DFT results

Compound & Space group & Case & Theory & Remark & Result & lab value \\
\hline
Mg2Cd3S5 & R-3m & - & SCAN0 & - & calculated band gap 3.1 eV & - \\
BaOs2O6 & P-31m & - & HSE06 & without LO-TO splitting & highest phonon wavenumber at q = 0 (without LO–TO splitting) 695 cm⁻¹ & - \\
Sc2Te & P4/nmm & - & HSE03 & doubtful: it relaxed to a cell whose proportions differ from the given one's by over 8% & lowest ω_opt(Γ) (< 0 if imaginary) 56.84 cm⁻¹ & - \\
WRuAg2 & I-4m2 & - & HSE12s & - & calculated band gap 0.0 eV & - \\
AlBN2 & Pmn21 & at 12 GPa & PBEsol & without LO-TO splitting & highest phonon wavenumber at q = 0 (without LO–TO splitting) 1036 cm⁻¹ & - \\
vacancy-ordered double perovskite Rb2PtCl6 & - & - & r2SCAN & - & cell volume per atom 28 Å³/atom & volume 26.82 Å³/atom (diffraction) \\
KZrF5 & Immm & -0.5% biaxial strain in the (001) plane & r2SCAN & - & cell volume per atom 20 Å³/atom & unstrained KZrF5 (P-1): volume 13.64 Å³/atom (293 K, diffraction) \\
Cu2SiSe3 & Cmc21 & - & r2SCAN & - & lattice parameter along the a axis 11.56 angstrom; b 6.718 angstrom; length of lattice vector c 6.397 angstrom; density 5.244 g/cm^3; average nearest-neighbor distance ⟨d_NN⟩ 2.317 angstrom & Cu2SiSe3 (β, monoclinic, Cc): density 5.237 g/cm³ (X-ray density) \\
TaTiGeSi3 & C2 & - & HSE06 & - & heat of formation -0.5 eV atom⁻¹ & - \\
InAl3P2Sb2 & R3m & +1.5% biaxial strain in the (0001) plane & r2SCAN+D4+SOC & - & calculated band gap 0.7 eV & - \\
InScAl3Sb5 & Imm2 & - & PET-OMat-S (machine-learned potential) & - & heat of formation -0.2 eV atom⁻¹ & - \\
K2ThPbSeS3 & Pm & - & r2SCANh+SOC & - & cell volume per atom 29 Å³/atom & - \\
ZnInGe & P4/nmm & - & HSE06 & - & cell volume per atom 21 Å³/atom & - \\
Na2Pb2Se3 & C2/m & - & r2SCAN & - & density 5.069 g/cm^3; average nearest-neighbor distance ⟨d_NN⟩ 2.816 angstrom; lattice parameter along the a axis 14.59 angstrom; b 4.460 angstrom; length of lattice vector c 7.493 angstrom; lattice parameter β (conventional cell) 110.4 deg & - \\
2H-TaS2 & P63/mmc & -3% biaxial strain in the (0001) plane & rVV10 & - & lowest ω_opt(Γ) (< 0 if imaginary) 24.71 cm⁻¹ & - \\
In4Bi & P-3m1 & - & OFR2 & - & density of states N(E) averaged over approximately E_F ± 0.2 eV 0.433 states/eV per atom & - \\